{"compound": "yavapaiite-type BaSnP2O8", "observed": "volume = 14.13 Å³/atom (293 K, diffraction)", "method": "CHGNet 0.3.0+D3(BJ) (machine-learned potential)", "cell volume per atom [Å³/atom]": 14.1}
{"compound": "orthorhombic Nb6MoW5", "space_group": "Imm2", "method": "DFT-HSE06", "DOS within ~0.4 eV of E_F [states/eV per atom]": 0.617, "excess enthalpy over a mechanical mixture of Fd-3m NbW and Fd-3m NbMo [meV/atom]": -0.434}